Formula	Symmetry	Case	Functional	Remark	Result	expt.
Zr8C3N4	C2/m	neutral vacant zirconium site (next to 3 C and 3 N), 30-atom cell, from the pure elements	DFT-LDA	doubtful: it includes the strain energy of another functional's geometry	E_f 7.34 eV	-
TiBr2I	Amm2	neutral iodine self-interstitial, 32-atom cell, from the pure elements	r²SCAN+D3(BJ)	-	E_f 1.31 eV	-
In5AsSb4	C2/m	neutral vacant antimony site (site 2 of 2), 30-atom cell	HSE06 hybrid DFT	-	DOS within ~0.4 eV of EF 0.431 states/eV per atom	-
Fe3Pt(100)	I4/mmm	5.5 Å film	HSE06 hybrid DFT	doubtful: the run may have ended in a false, metastable or unconverged electronic or spin state	DOS within ~0.2 eV of EF 0.324 states/eV per atom; spin polarisation of the electronic states near the Fermi level -34.00 %; maximum spin magnetic moment on a single atom 3.446 μ_B	-
NbPt2	-	(110) surface slab, about 10 Å thick, with Ta for the outermost Nb	DFT-LDA	-	DOS within ~0.2 eV of EF 0.596 states/eV per atom	-
Ti3IrCo2	P4/mmm	-	GGA-PBEsol	-	mean atomic volume 13.3 Å³ per atom	-
SnPt3S3Se5	Pm	neutral tin antisite on the platinum site (next to 3 S and 3 Se), 24-atom cell	GW (G₀W₀@r²SCAN)	-	calculated largest gap near EF 0.952 eV; calculated energy gap between occupied and unoccupied states 0.952 eV	-
GdInS2	R-3m	-	HSE06 hybrid DFT	-	maximum spin magnetic moment on a single atom 6.867 μ_B	-
InGa4P4Sb	Imm2	neutral Ga vacancy (next to 3 P and 1 Sb), 30-atom cell, from the pure elements	HSE06 hybrid DFT	doubtful: it includes the strain energy of another functional's geometry	E_f 1.98 eV	-
Ta4AuSiC2	P-6m2	-	GGA-PBEsol	-	DOS within ~0.4 eV of EF 0.439 states/eV per atom	-
B2 CoFe	Pm-3m	-	BEEF-vdW	-	DOS within ~0.4 eV of EF 0.845 states/eV per atom; spin polarisation of the electronic states near the Fermi level -66.48 %; maximum spin magnetic moment on a single atom 2.788 μ_B	ordered moment 3.05 μB (ordered CsCl type, for Fe, approximate)
YScAgCu	F-43m	(110) surface, 7.2 Å film	HSE12	-	calculated Eg 0.00 eV	-
La4Te2SeS	P2/m	phosphorus replacing selenium, 1 in 4	HSE06 hybrid DFT	doubtful: the average over energy may be far from the value at the Fermi level itself, and can even change the other way	DOS within ~0.4 eV of EF 0.335 states/eV per atom	-
AuAsTe	Pca21	atomically thin sheet, 2 layers	HSE06+D3	-	cleavage energy Ecl 0.35 J m-2	-
LaY5Al4	P4/mmm	-	GGA-PBEsol	-	stiffness matrix element C33 65.85 GPa; stiffness matrix element C44 56.30 GPa; Poisson's ratio (Voigt–Reuss–Hill average) 0.235; speed of sound (longitudinal, polycrystalline) 4.609 km/s; shear sound speed (polycrystalline) 2.713 km/s; ΘD (elastic) 307.4 K	-
RuPtAl4(11-20)	R-3m	8.3 Å film	BEEF-vdW	-	DOS within ~0.2 eV of EF 0.394 states/eV per atom	-
PtCu4	I4/mmm	-	r²SCAN+SOC	doubtful: it includes the strain energy of another functional's geometry	heat of formation -0.06 eV/atom	-
Cd2Hg2SeTe3	P-4m2	silver replacing mercury, 1 in 8	HSE06 hybrid DFT	doubtful: it includes the strain energy of another functional's geometry	ΔE_sub 0.82 eV	-
Ti4VGe3(101)	I4/mcm	11.1 Å film	HSE12s	doubtful: it includes the strain energy of another functional's geometry	E_surf 2.10 J m-2	-
Fe5Pt4Pd	P2/m	-	HSE06 hybrid DFT	doubtful: it includes the strain energy of another functional's geometry	heat of formation -0.47 eV/atom	-
Y3Ag2Al(10-10)	P-3m1	8.7 Å film	r2SCAN meta-GGA	-	DOS within ~0.2 eV of EF 0.739 states/eV per atom	-
HfSbTe(100)	Immm	7.7 Å film	HSE06 hybrid DFT	-	DOS within ~0.2 eV of EF 0.263 states/eV per atom	-
β-indium monoselenide	-	gold replacing indium, 1 in 16	HSE06+D3(BJ)	-	calculated largest gap near EF 0.547 eV; calculated energy gap between occupied and unoccupied states 0.427 eV	undoped InSe (P63/mmc): band gap 1.27 eV (300 K, optical absorption)
FeCo2Pt3Ni2	P4mm	Au substituting for Co (next to 4 Co and 8 Pt), 12.5% Au	r2SCAN meta-GGA	-	DOS within ~0.4 eV of EF 0.755 states/eV per atom; spin polarisation of the electronic states near the Fermi level -60.41 %; total magnetic moment per cell 37.44 μ_B; maximum spin magnetic moment on a single atom 3.067 μ_B	-